Computed values

Compound, Space group, System, Theory, Volume [Å³/atom], expt.
hafnium(IV) nitride, "C2/m, #12", biaxially strained by -0.75% in the (001) plane, r2SCAN, 13, unstrained Hf3N4 (I-43d): volume = 10.75 Å³/atom (diffraction)
Pt2CuAl, "P4/mmm, #123", -, mBEEF, 13, -
Ga4Al3P3Sb4, R3m, -, PET-OMAD-S (machine-learned potential), 25, -
AlBN2, P3m1, -, PET-OMat-S+D3(BJ) (machine-learned potential), 8, -
mercurous nitrite, "P21/c, #14", at 3 GPa, r2SCAN+D4, 14, -
CuHg2GaSe4, "I-4, #82", -, r2SCAN, 25, -
CdMgTe2, "P4/mmm, #123", -, PBEsol, 27, -
Mg2SeTe, "P3m1, #156", at 4.5 GPa, r2SCAN, 27, -